1. PbSrF4 [R-3m]: PET-MAD-S 1.6 (machine-learned potential) (remark: without LO-TO splitting) highest phonon wavenumber at q = 0 (without LO–TO splitting) 302 cm^-1
2. ordered Al₀.₇₅In₀.₂₅As [P4̄3m, No. 215]: DFT-LDA (remark: without LO-TO splitting) highest phonon wavenumber at q = 0 (without LO–TO splitting) 368 cm^-1
3. thorianite (ThO₂), +1% biaxial strain in the (001) plane: r2SCAN meta-GGA (remark: without LO-TO splitting) highest phonon wavenumber at q = 0 (without LO–TO splitting) 456 cm^-1 [experiment: ThO2 (Fm-3m): highest zone-centre phonon 466 cm⁻¹ (by Raman spectroscopy, on a single crystal)]
4. antiperovskite Li3OBr [Pm-3m]: r2SCAN meta-GGA (remark: without LO-TO splitting) highest phonon wavenumber at q = 0 (without LO–TO splitting) 482 cm^-1
5. cubic perovskite BaZrO₃, +2.4% biaxial strain in the (110) plane: rigid-ion Morse (force field) (remark: without LO-TO splitting) highest phonon wavenumber at q = 0 (without LO–TO splitting) 799 cm^-1 [experiment: unstrained BaZrO3 (cubic perovskite, Pm-3m): highest zone-centre phonon 516 cm⁻¹ (single crystal, infrared reflectivity with Kramers-Kronig analysis)]
6. Al3P2As [P3m1], +1.5% uniaxial strain along [0001], other dimensions held: SevenNet-0 (machine-learned potential) (remark: without LO-TO splitting) highest phonon wavenumber at q = 0 (without LO–TO splitting) 392 cm^-1
7. anatase-type ZrO2 [I41/amd], -2.25% uniaxial strain along [001], other dimensions held: DFT (PBEsol) (remark: without LO-TO splitting) highest phonon wavenumber at q = 0 (without LO–TO splitting) 628 cm^-1 [experiment: unstrained ZrO2 (monoclinic, P21/c): highest zone-centre phonon 753 cm⁻¹ (powder, Raman spectroscopy)]
8. Fe3 Pd2 [P4/mmm, No. 123]: SevenNet-l3i5 (machine-learned potential) (remark: without LO-TO splitting) highest phonon wavenumber at q = 0 (without LO–TO splitting) 353 cm^-1
9. CdO [F-43m], -0.75% biaxial strain in the (001) plane: LAK (remark: doubtful: the differences between the cells may be largely numerical noise or rounding; without LO-TO splitting) highest phonon wavenumber at q = 0 (without LO–TO splitting) 351 cm^-1 [experiment: unstrained CdO (rocksalt, Fm-3m): highest zone-centre phonon 262 cm⁻¹ (infrared measurements)]
10. L12 TaIr3 [Pm-3m], +0.75% biaxial strain in the (001) plane: r2SCAN meta-GGA (remark: without LO-TO splitting) highest phonon wavenumber at q = 0 (without LO–TO splitting) 176 cm^-1
11. Ag1 W3 [P2/m, No. 10]: PET-OMat-S (machine-learned potential) (remark: without LO-TO splitting) highest phonon wavenumber at q = 0 (without LO–TO splitting) 201 cm^-1
12. ordered Na₀.₅Li₀.₅Cl [Amm2, No. 38]: PET-OMAD-S (machine-learned potential) (remark: without LO-TO splitting) highest phonon wavenumber at q = 0 (without LO–TO splitting) 384 cm^-1
13. ordered Si₀.₅Ge₀.₂₅Sn₀.₂₅ [P4̄m2, No. 115], +1% biaxial strain in the (001) plane: DFT-LDA (remark: without LO-TO splitting) highest phonon wavenumber at q = 0 (without LO–TO splitting) 374 cm^-1
14. Al2 N1 P1 [R3m, No. 160], +1.5% biaxial strain in the (0001) plane: DFT-LDA (remark: without LO-TO splitting) highest phonon wavenumber at q = 0 (without LO–TO splitting) 651 cm^-1
15. ordered Mg₀.₅Zn₀.₅O [R3̄m, No. 166], +3% uniaxial strain along [11-20], other dimensions held: r2SCAN meta-GGA (remark: without LO-TO splitting) highest phonon wavenumber at q = 0 (without LO–TO splitting) 614 cm^-1
16. 2H-ZnS, +2.25% uniaxial strain along [0001]: Stillinger-Weber (force field) (remark: without LO-TO splitting) highest phonon wavenumber at q = 0 (without LO–TO splitting) 472 cm^-1 [experiment: unstrained ZnS (F-43m): highest zone-centre phonon 278 cm⁻¹ (at 16 K, by Raman scattering)]
17. Mo1 Se3 Te1 W1 [P3m1, No. 156], +0.8% biaxial strain in the (0001) plane: rev-vdW-DF2 (remark: without LO-TO splitting) highest phonon wavenumber at q = 0 (without LO–TO splitting) 334 cm^-1
18. Cd1 Mg2 O4 Zn1 [P4mm, No. 99]: MACE-MPA-0 (machine-learned potential) (remark: without LO-TO splitting) highest phonon wavenumber at q = 0 (without LO–TO splitting) 531 cm^-1
19. orthorhombic BaTiO₃, at 5 GPa: DFT (PBEsol) (remark: without LO-TO splitting) highest phonon wavenumber at q = 0 (without LO–TO splitting) 506 cm^-1 [experiment: BaTiO3 (Amm2) at ambient pressure: highest zone-centre phonon 532 cm⁻¹ (Raman scattering)]
20. Ag1 I1 O4 [I4̄2m, No. 121], -1% biaxial strain in the (001) plane: MACE-MPA-0+D3(BJ) (machine-learned potential) (remark: doubtful: it relaxed to a cell whose proportions differ from the given one's by over 8%; without LO-TO splitting) highest phonon wavenumber at q = 0 (without LO–TO splitting) 744 cm^-1
21. Ba2BiTaO6 [Amm2]: MACE-MPA-0 (machine-learned potential) (remark: without LO-TO splitting) highest phonon wavenumber at q = 0 (without LO–TO splitting) 748 cm^-1
22. ordered Sc₀.₅In₀.₅N [P3m1, No. 156], -2% biaxial strain in the (0001) plane: r2SCAN meta-GGA (remark: without LO-TO splitting) highest phonon wavenumber at q = 0 (without LO–TO splitting) 591 cm^-1
23. Cd1 Ge1 N2 [R3m, No. 160]: PET-MAD-S 1.6 (machine-learned potential) (remark: without LO-TO splitting) highest phonon wavenumber at q = 0 (without LO–TO splitting) 847 cm^-1
24. C2 Si1 Ti1 [R3m, No. 160], on the lattice of GeSiC2: DFT (PBE) (remark: without LO-TO splitting) highest phonon wavenumber at q = 0 (without LO–TO splitting) 929 cm^-1